Computed values

Q: What does PET-MAD-S 1.6 (machine-learned potential) give for violet tungsten oxide (space group P2/m) (+1.5% biaxial strain in the (001) plane)?
A: The atomic volume is 13 Å3/atom.
Experiment gives unstrained W18O49 (P2/m) a volume of 13.16 Å³/atom (diffraction).

Task: estimate the HSE06+D3 result for C2H6O6 (space group P21/c) (remark: doubtful: two programs disagree under rVV10).
Answer: b lattice parameter 3.545 Å
Experiment gives it b = 3.607 Å (298 K, powder X-ray diffraction, on the paper's own axes).

Task: estimate the PBEsol result for tellurium (space group Pm-3m).
Answer: atomic volume 31 Å3/atom
As measured, Te (P3121) has a volume of 33.99 Å³/atom (diffraction).

Q: What does OFR2 give for Ag2 Mg1 S1 Se3 Si1 (space group Cm)?
A: The formation energy from the elements is -0.6 eV/atom.

Task: estimate the r²SCAN result for Ge1 Hg1 Sr2 (space group Pm-3m) (remark: doubtful).
Answer: reflectivity R(λ = 589 nm) 48.64 %, RI at 589 nm 1.808, extinction coefficient at 589 nm 2.489 and extinction coefficient at 193 nm 1.437

Task: estimate the PET-OMAD-S (machine-learned potential) result for triclinic magnesium pyrovanadate (-3% biaxial strain in the (001) plane).
Answer: strain energy 11.37 meV/atom and mean in-plane stress σ∥ (positive = tensile) -4.877 GPa

Q: What does r²SCAN give for ordered Ta0.5Nb0.5O2 (space group Pmn21)?
A: The DOS near EF (about ±0.4 eV) is 0.416 states/eV per atom.

Q: What does r²SCAN give for Cd4 Hg1 S3 Te2 (space group Cm)?
A: The average electron effective mass is 0.09 mₑ.

Q: What does HSE06 give for Ge1 Hf2 Pt1 (space group P21/m) (+1.5% biaxial strain in the (001) plane, other dimensions held)?
A: The DOS near EF (about ±0.2 eV) is 0.449 states/eV per atom, the strain energy is 9.888 meV/atom and the mean in-plane stress σ∥ (positive = tensile) is 5.351 GPa.

Q: What does revTPSS give for tialite (aluminum titanate) (+2.4% biaxial strain in the (001) plane, other dimensions held)?
A: The calculated Eg^dir is 3.303 eV.

Q: What does r²SCAN give for tin disulfide (space group Fd-3m) (at 3 GPa)?
A: The directionally averaged hole effective mass (harmonic mean) is 0.763 mₑ.

Task: estimate the PBEsol result for Fe1 Rh8 (space group I4/mmm) (at 4 GPa).
Answer: atomic volume 13 Å3/atom